Computed values

YSc0.25In0.75O3/Na0.5Ag0.5TaO3 on Sr0.5Pb0.5TiO3(001) / a dielectric-dependent hybrid+SOC / valence-band edge of the first layer above that of the second layer: -0.230 eV / calculated band gap Eg of the first layer: 5.51 eV / calculated band gap Eg of the second layer: 3.52 eV
single-layer GaSe in contact with Td-WTe2 / r2SCAN+rVV10 with HSE06 band edges (remark: this method failed a lab check: a barrier's change between two contacts, against spectra) / Schottky barrier height for electrons: 1.11 eV / Schottky barrier height for holes: 1.88 eV
BaBiO3(10-1)/InP(110) interface / r2SCAN+rVV10 with HSE06 band edges / valence-band edge of the film above that of the substrate: 1.21 eV / conduction-band edge of the film above that of the substrate: 0.418 eV
WSe2/Mo0.5W0.5Te2 vdW heterojunction / r2SCAN+rVV10 with HSE06 band edges / conduction-band edge of the top layer above that of the bottom layer: 0.152 eV
SrCuAs(0001) covered by GaP(111)B / r2SCAN+rVV10 / W_sep: 1.62 J m-2 / smallest cross-interface atomic separation: 2.62 Å / interfacial dipole energy: 2.45 eV
GaSb/GaAs0.5625Sb0.4375 heterojunction (substrate: GaAs0.357Sb0.643(001)) / HSE06+SOC / conduction-band edge of the second layer above that of the first layer: -0.514 eV / valence-band edge of the first layer above that of the second layer: 0.374 eV / calculated band gap Eg of the first layer: 0.703 eV / calculated band gap Eg of the second layer: 0.563 eV
TiSi2(010) [Cmcm] covered by PrMg(100) / r2SCAN+rVV10 / W_sep: 2.75 J m-2 / smallest cross-interface atomic separation: 2.76 Å / contact potential difference: -2.72 eV
Y2Ti2O7(100) covered by BaTe(100) / r2SCAN+rVV10 / W_sep: 0.761 J m-2 / smallest cross-interface atomic separation: 2.41 Å / interfacial dipole energy: 0.111 eV
Mn5Ge3 in P63/mcm / r2SCAN / site magnetic moment (max.): 3.45 μ_B / μ_0M_s: 1.597 T / Fermi-level spin polarization magnitude: 8 % / energy by which FM order is favored over the best competing order: 14 meV per magnetic atom [experimental value: ordered moment 2.6 μB (hexagonal D8_8 Mn5Si3-type, for Mn, magnetometry), saturation magnetisation 1.343 T (bulk material)]
LaN(100) covered by Nb(110), fit 2 / r2SCAN+rVV10 (remark: this method failed a lab check: work of separation) / W_sep: 2.09 J m-2
Pt(111)/Rb2Te(111) Schottky contact / r2SCAN+rVV10 with HSE06 band edges (remark: this method failed a lab check: a barrier's change between two metals on one substrate) / Schottky barrier height for electrons: 0.548 eV / Schottky barrier height for holes: 1.97 eV
cubic ZnS(110) covered by YB12(110) / r2SCAN+rVV10 (remark: this method failed a lab check: work of separation) / W_sep: 1.60 J m-2